{"compound": "Hg2SeTe", "space_group": "R3m, rhombohedral", "method": "PBEsol", "bulk modulus B [GPa]": 46}
{"compound": "rocksalt RbH", "space_group": "Fm-3m, cubic", "lab value": "bulk modulus = 10 GPa (powder, high-pressure X-ray diffraction)", "method": "PBEsol", "bulk modulus B [GPa]": 13}
{"compound": "zincblende CuO", "method": "PBEsol", "bulk modulus B [GPa]": 159}
{"compound": "Ga2Al2N3Sb", "space_group": "P3m1", "method": "PET-OMat-S (machine-learned potential)", "bulk modulus B [GPa]": 98}